We ran PBE on LaNb2O8Y (C2) and found that its computed widest band gap in the vicinity of the Fermi level is 3.507 eV and its computed HOMO-LUMO energy gap ΔE_HL is 3.507 eV. When a B atom occupying a C lattice site in AlAuC2N4 (C2/m) (B doping level: 16.7%) is calculated with HSE03, the computed widest band gap in the vicinity of the Fermi level is 2.982 eV and the computed HOMO-LUMO energy gap ΔE_HL is 0.000 eV. We ran r2SCAN on PbSb4Te7 (P-3m1) and found that its computed widest band gap in the vicinity of the Fermi level is 0.237 eV and its computed HOMO-LUMO energy gap ΔE_HL is 0.237 eV. When Cd10SSe9 (P1) is calculated with PBE0@PBE, the computed widest band gap in the vicinity of the Fermi level is 2.151 eV and the computed HOMO-LUMO energy gap ΔE_HL is 2.151 eV. When a neutral P vacancy (next to 1 Ga and 3 In) in In3GaP4 (Amm2) (32-atom cell) is calculated with PBEsol, the computed widest band gap in the vicinity of the Fermi level is 0.669 eV and the computed HOMO-LUMO energy gap ΔE_HL is 0.000 eV. Experimentally, In0.75Ga0.25P (P63mc) has a band gap of 1.6 eV (nanostructure, 10 K, photoluminescence assigned to band-to-band emission). We ran PBEsol on a neutral Li-on-Na antisite defect (site 2 of 2) in F5LiNa4 (R-3m) (30 atoms per supercell) and found that its computed widest band gap in the vicinity of the Fermi level is 6.289 eV and its computed HOMO-LUMO energy gap ΔE_HL is 6.289 eV. When a neutral Ge-site vacancy in GeO2Sn (P4/nmm) (32 atoms per supercell) is calculated with rVV10, the computed widest band gap in the vicinity of the Fermi level is 0.998 eV and the computed HOMO-LUMO energy gap ΔE_HL is 0.000 eV. We ran PBEsol on a neutral O-site vacancy in Ge2HfO8Zr (P422) (24 atoms per supercell) and found that its computed widest band gap in the vicinity of the Fermi level is 2.538 eV and its computed HOMO-LUMO energy gap ΔE_HL is 2.538 eV. We ran PBE0 on a neutral Mg-site vacancy in chalcopyrite magnesium silicon nitride (I-42d) (32 atoms per supercell) and found that its computed widest band gap in the vicinity of the Fermi level is 2.405 eV, its computed HOMO-LUMO energy gap ΔE_HL is 1.864 eV, its total magnetization of the cell is 2 Bohr magnetons and its largest atomic spin magnetic moment is 0.342 Bohr magnetons. In the lab, undoped MgSiN2 (wurtzite-type superstructure, orthorhombic, Pna21) shows a band gap of 5.6 eV (powder, X-ray absorption and emission spectroscopy). We ran PBE0 on CuAu-ordered AlAs2In (P-4m2) and found that its computed widest band gap in the vicinity of the Fermi level is 2.397 eV and its computed HOMO-LUMO energy gap ΔE_HL is 2.397 eV. We ran HSE06 on a Fe atom occupying a Ge lattice site (site 2 of 2) in Ge2N4Sn (Cc) (Fe doping level: 25%) and found that its computed widest band gap in the vicinity of the Fermi level is 1.460 eV, its computed HOMO-LUMO energy gap ΔE_HL is 0.000 eV, its total magnetization of the cell is 4 Bohr magnetons and its largest atomic spin magnetic moment is 3.886 Bohr magnetons. When a Sb atom occupying a P lattice site in chalcopyrite N2NaP (I-42d) (1 out of 8) is calculated with PBE0@PBE, the computed widest band gap in the vicinity of the Fermi level is 5.646 eV and the computed HOMO-LUMO energy gap ΔE_HL is 5.646 eV. When GaAl5As6 (Cm) is calculated with PBE, the computed widest band gap in the vicinity of the Fermi level is 1.123 eV and the computed HOMO-LUMO energy gap ΔE_HL is 1.123 eV. We ran HSE06@PBE on a Ga atom occupying an In lattice site (7-fold site) in Cd3In2O8Sn (P1) (1 out of 4) and found that its computed widest band gap in the vicinity of the Fermi level is 1.558 eV and its computed HOMO-LUMO energy gap ΔE_HL is 1.558 eV. We ran HSE06@PBE on a neutral S-site vacancy (site 2 of 3) in Mo2S3Se (Pmm2) (24 atoms per supercell) and found that its computed widest band gap in the vicinity of the Fermi level is 0.751 eV and its computed HOMO-LUMO energy gap ΔE_HL is 0.751 eV. As measured, Mo2S3Se (alloy, P63/mmc) has an optical gap of 1.79 eV (1 layer, photoluminescence). When N substituting for O (site 1 of 5) in Mg2B2O5 (P-1) (10% N) is calculated with r2SCAN, the computed widest band gap in the vicinity of the Fermi level is 2.894 eV and the computed HOMO-LUMO energy gap ΔE_HL is 1.728 eV.